crystal & symmetry & system & method & remark & bulk modulus [GPa] & experiment \\
\hline
NiPtGeSi & Pm & - & MACE-MPA-0 (machine-learned potential) & - & 152 & - \\
wurtzite MgS & P63mc & started as wurtzite & MACE-MPA-0 (machine-learned potential) & - & 55 & MgS (Fm-3m): bulk modulus = 78.9 GPa \\
cubic perovskite YAlO3 & Pm-3m & - & PBE & - & 201 & YAlO3 (Pnma): bulk modulus = 192 GPa (isothermal equation of state from diffraction to 8.8 GPa) \\
Al₂GaAsSb₂ & P3m1 & - & SevenNet-0 (machine-learned potential) & - & 50 & - \\
Nb2WCN2 & Pm & - & SevenNet-l3i5 (machine-learned potential) & - & 273 & - \\
Ti₈CN₇ & Cmmm & - & PET-OMat-S (machine-learned potential) & - & 274 & - \\
BN & Fm-3m & - & MACE-MPA-0 (machine-learned potential) & - & 323 & BN (zinc blende, F-43m): bulk modulus = 395 GPa (single crystal, 295 K, x-ray diffraction in diamond anvil cell) \\
MoTi₄W₃Si₈ & Pm & - & SevenNet-l3i5 (machine-learned potential) & - & 191 & - \\
fluorite-type PtAl2 & Fm-3m & - & PET-OMat-S (machine-learned potential) & - & 132 & - \\
HgAg₂ & I4/mmm & - & PET-OMAD-S (machine-learned potential) & - & 92 & - \\
fcc lanthanum & Fm3̄m & - & PBE & - & 25 & bulk modulus = 23.1 GPa (fcc) \\
SnGe & F4̄3m & - & optB88-vdW & - & 45 & - \\
InScO₃ & R3̄c & - & PBE & - & 141 & - \\
Sc₂YN₃ & Immm & - & PBEsol & - & 195 & - \\
In₂ClI & P4/mmm & - & MACE-MPA-0 (machine-learned potential) & - & 18 & - \\
AlGa₃S₆ & Cm & - & SevenNet-0 (machine-learned potential) & - & 65 & - \\
In2GaAl4N7 & Imm2 & - & PET-OMAD-S (machine-learned potential) & - & 172 & - \\
platinum ditelluride & P3̄m1 & - & optB88-vdW & - & 48 & - \\
cubic niobium(IV) carbide & - & - & PET-MAD-S 1.6 (machine-learned potential) & - & 213 & bulk modulus = 300 GPa (ultrasonic) \\
CaTlF₃ & Pm3̄m & cell parameters taken from CsCaF₃ & PBEsol & - & 46 & - \\
CdZnO2 & P3m1 & - & MACE-MPA-0 (machine-learned potential) & - & 106 & - \\
Pb₃STe₂ & P3̄m1 & - & r²SCAN & - & 46 & - \\
lonsdaleite silicon & - & - & PBE & - & 89 & Si (Fd-3m): bulk modulus = 99 GPa (experimental reference value) \\
Ta3WO8 & P2/m & - & PET-OMat-S (machine-learned potential) & doubtful: it relaxed to a cell whose proportions differ from the given one's by over 8% & 217 & - \\
zinc germanium nitride & R3m & - & r²SCAN & - & 167 & - \\
GeSiO₄ & F4̄3m & - & PBE & - & 127 & - \\
IrRhCo2 & R-3m & - & MACE-MPA-0 (machine-learned potential) & - & 249 & - \\
NiMn₂Fe & P4/mmm & - & MACE-MPA-0 (machine-learned potential) & - & 112 & - \\
WGeSi & Pm & - & PET-OMAD-S (machine-learned potential) & - & 201 & - \\
Zn₂Ti & Fd3̄m & - & PBEsol & - & 121 & - \\
Cd₃HgS₂Se₂ & Pmm2 & - & PBEsol & - & 57 & - \\
Sn₄S₅Se₃ & P3m1 & - & PET-OMat-S+D3(BJ) (machine-learned potential) & - & 35 & - \\